Simulation summary

La6Ga2Al (space group Immm) by r2SCAN -> volume 31.9 Å³/atom
Ni4IrSn (space group C2/m) by r2SCAN -> volume 12.6 Å³/atom
CsCuF5 (space group Immm, #71) by r2SCAN -> volume 16.2 Å³/atom
Mg3Ir2Al (space group Fd-3m, #227) by r2SCAN -> volume 16.7 Å³/atom
La4GeAsSe2 (space group P2/m, #10) by r2SCAN+rVV10 -> volume 29.3 Å³/atom
NdAgP4O12 (space group P2_1/c, #14) by r2SCAN -> volume 13.3 Å³/atom [measured: volume = 13.23 Å³/atom (diffraction)]
NaTl2NpCl6 (space group C2/m, #12) by r2SCAN+rVV10 -> volume 29.4 Å³/atom
La4Rh2Cu (space group Cm, #8) by r2SCAN -> volume 27.5 Å³/atom
Sr12As5N2 (space group C2/m, #12) by r2SCAN+rVV10 -> volume 32.7 Å³/atom
Tl2Nb3Cl9 (space group C2/m, #12) by r2SCAN+rVV10 -> volume 25.0 Å³/atom
RbSrVCl6 (space group P312, #149) by r2SCAN+U+rVV10 -> volume 31.5 Å³/atom
Fe3Co5 (space group P4/mmm, #123) by r2SCAN -> volume 11.3 Å³/atom